Calculations on W7Mo (Im-3m) with r2SCAN yield an enthalpy of formation of 0.01 eV atom⁻¹.
With optB86b-vdW, we obtain for orthorhombic BaCl2 (Pnma) a net magnetization of 0.00 μB/atom.
With G0W0 with spin-orbit coupling, we obtain for Mg₂ZnTe₃ (Cc) a calculated energy band gap of 3.26 eV.
Calculations on Pt6Cu5Sn (Immm) with r2SCAN+rVV10 yield a ¹¹⁹Sn Mössbauer quadrupole splitting ΔEQ of 0.51 mm/s.
With r2SCAN, we obtain for the (100) face of Sc₃AuO (Imma) a surface energy of 1.60 J m-2.
With r2SCAN with independent particles and HSE06's gap, at long wavelengths, we obtain for sodium tellurate(IV) (P2₁/c) (gap: HSE06, wavelength: 589, thickness: 500) an independent-particle refractive index in the long-wavelength limit of 1.86 and an independent-particle birefringence Δn in the long-wavelength limit of 0.134.
Calculations on hafnium(I) chloride (R3̄m) with r2SCAN+D4 yield a calculated density of 8.04 g/cm3, a signed distance to the hull of all other phases (positive above) of -132 meV per atom and a DOS at EF of 0.17 per eV per atom.
Calculations on 2H-WSe2 (P63/mmc) with r2SCAN+D4 yield a κL along a at 300 K (BTE, r2SCAN) of 57.11 W/m-K, a r2SCAN lattice thermal conductivity κL in the b direction at 300 K from the phonon Boltzmann equation of 57.11 W/m-K, a κL along c at 300 K (r2SCAN-BTE) of 2.24 W/m-K, a four-phonon contribution to the total scattering rate of heat-carrying phonons at 300 K (BTE, r2SCAN) of 2.3 %, a phonon MFP at 50% of cumulative κL at 300 K from the Boltzmann transport equation with r2SCAN of 150.2 nm and a r2SCAN-BTE orientationally averaged lattice thermal conductivity at 300 K in the isotopically pure limit of 41.69 W/m-K. As measured, it has a thermal conductivity of 40 W/(m K) (in the basal plane, 295 K, time-domain thermoreflectance) and a thermal conductivity of 2 W/(m K) (along c, bulk).
Calculations on zinc-blende aluminium antimonide with r2SCAN yield a calculated energy band gap of 1.50 eV. In experiments on it, the band gap is 1.58 eV (zincblende, 300 K).
With HISS, we obtain for BaMg₂O₃ (C2/m) a calculated Eg (HISS) of 5.07 eV and a calculated excess of the smallest direct bandgap over the fundamental bandgap at the HISS level of 0.12 eV.
Calculations on ZrCuSiAs-type LaZnAsO with Boltzmann equation in the hybrid HSE06 yield a relative coherence contribution to the lattice thermal conductivity at 300 K (BTE, HSE06) of 1.94 %, a HSE06 Boltzmann-transport lattice thermal conductivity anisotropy (highest/lowest direction) at 300 K of 2.58, a κL along the lowest-κ direction at 300 K (HSE06, BTE) of 3.03 W/m-K, an average phonon linewidth as a percentage of frequency at 300 K from a BTE calculation at the HSE06 level of 1.87 % and an average lattice thermal conductivity at 300 K (HSE06) of 6.22 W/m-K.
With r2SCAN, we obtain for Zr4SiC3 (P63/mmc) a middle principal plasma frequency normalised by the highest of 1, a fraction of incident solar radiation absorbed by a flat surface of 48 %, a visible light transmittance of a film 200 nm thick of 0.00 %, a −Re(ε)/Im(ε) at a wavelength of 555 nm of 0.00, a reflectivity R(λ = 555 nm) of 48 % and a polarization-dependent reflectance difference (555 nm) of 7 points.
Calculations on Th₃IrTe₂ (C2/m) with HSE06, intrinsic part, bands filled at 300 K yield a HSE06 SHC of -239 ħ/e S/cm and a SHC for spin along the spin-current direction (HSE06) of 276 ħ/e S/cm.
With r2SCAN, we obtain for the (100) face of Mg(BrO₃)₂·H₂O (P2₁/c) a surface energy of 0.27 J m-2.
With Eliashberg theory (on r2SCAN's linear response, with PBEsol's spin-orbit correction), we obtain for La3PbO (Pm-3m) a ξ0 (clean limit, r2SCAN + any SOC correction) of 120 nm, a λ × mean-squared phonon energy from r2SCAN (SOC correction included, if any) of 167 meV² and a logarithmic moment ω_log of the Eliashberg spectral function at the r2SCAN level, after any spin-orbit correction of 10.8 meV.
Calculations on Sr₂CaWO₆ (P2₁/c) with HSE06 yield a calculated minimum direct energy gap of 4.72 eV and a calculated band gap with SOC of 4.62 eV. Experimentally, it has a band gap of 3.51 eV (double perovskite, powder, optical gap quoted from earlier work) and a band gap of 3.6 eV (powder, diffuse reflectance).
With Boltzmann equation in r2SCAN, we obtain for AgIn₃As₂Te₂ (P4̄m2) (remark: without scattering by electrons) a ratio of maximum to minimum directional lattice thermal conductivity at 300 K from the Boltzmann transport equation with the r2SCAN functional of 1.85, a r2SCAN BTE phonon thermal conductivity κph in the direction of poorest heat conduction at 300 K of 1.69 W/m-K and a direction-averaged lattice contribution to the thermal conductivity at 300 K from Boltzmann transport theory at the r2SCAN level of 2.65 W/m-K.
Calculations on the (112) face of MnFe₂B₄ (Immm) with r2SCAN yield a workfunction of 5.02 eV.
With r2SCAN+rVV10, we obtain for TlSe-type TlInS2 (I4/mcm) an enthalpy of formation of -0.68 eV atom⁻¹.
With r2SCAN, we obtain for Ga₂SiTe (P4̄m2) a K0 of 58 GPa.
Calculations on scheelite-type barium tungsten oxide with r2SCAN+rVV10 yield a net magnetization of 0.00 μB/atom.
Calculations on the (110) face of chalcopyrite cadmium germanium diphosphide (I4̄2d) with r2SCAN yield a surface energy of 0.72 J m-2.
With r2SCAN+rVV10, we obtain for SbTeSe₄ (P1̄) a K0 of 10 GPa.
Calculations on CaIr2Zn9 (I41/amd) with r2SCAN yield a net magnetization of 0.00 μB/atom.